Ni8N [Fm-3m], +1% uniaxial strain along [001] by DFT-PBEsol -> magnetization M 0.25 μB per atom
LaCdPS [R-3m] by DFT-PBEsol -> effective mass of electrons 0.18 m_e
Bi$_{2}$HoO$_{4}$I [No. 123] by DFT-PBEsol -> magnetization M 0.50 μB per atom
87R-silicon carbide, biaxially strained by +2.4% in the (0001) plane by DFT-HSE06 -> computed lowest direct band-gap energy E$_{dir}$ 4.045 eV, energy difference ΔE with respect to the unstrained lattice 22.10 meV atom⁻¹, average of the two in-plane principal stresses (tension taken as positive) 13.70 GPa; vs experiment: unstrained SiC (3C, F-43m): smallest direct gap = 5.8 eV (X5v-X1c critical point transition, assigned with band calculation, reflectivity)
Au$_{4}$SrSb$_{2}$ [No. 166] by BEEF-vdW -> DOS near E$_{F}$ (about ±0.2 eV) 0.228 states/eV per atom
C$_{22}$H$_{18}$N$_{4}$O$_{6}$S$_{2}$ [No. 14] by rVV10 -> computed band gap 1.34 eV
thallium lead iodide (TlPbI$_{3}$) [No. 63], biaxially strained by +1.2% in the (001) plane by DFT-PBEsol -> effective mass of electrons 0.33 m_e
AlGaPAs [No. 25] by DFT (LDA) -> computed band gap 1.13 eV
N2SeS2O2 [C2/c] by HSE06+D3(BJ) -> computed band gap 2.36 eV
C$_{6}$H$_{18}$Si$_{2}$S [No. 15] by PET-MAD-S 1.6+D3(BJ) (machine-learned potential) -> mean atomic volume 9.9 Å3/atom; vs experiment: volume = 10.43 Å³/atom (100 K, diffraction)
AlCoSc$_{3}$ [No. 194], constrained to the Sc$_{3}$CoIn lattice by DFT-r2SCAN -> avg. NN distance r$_{NN}$ 2.622 angstrom, mean bond length between the Al site and its 12 nearest neighbours 3.297 angstrom
AlSrGeH [No. 156], biaxially strained by +2% in the (10-10) plane by DFT-PBEsol -> effective mass of electrons 0.21 m_e
PdPtGeSi [No. 6], under uniaxial strain of -2% in the [001] direction by SevenNet-l3i5 (machine-learned potential) -> mean atomic volume 16.0 Å3/atom
WSSe [P3m1], P3m1 order with 33% unlike pairs by GAM (remark: doubtful: it includes the strain energy of another functional's geometry) -> configurational energy relative to the ordered P3m1 structure containing 13% unlike pairs 0.047 meV atom⁻¹
LuAgP2 [P4/nmm] by DFT-r2SCAN -> E$_{form}$ -0.75 eV/atom
RuTi$_{3}$ [No. 225] by PET-OMat-S (machine-learned potential) -> bulk modulus K 133 GPa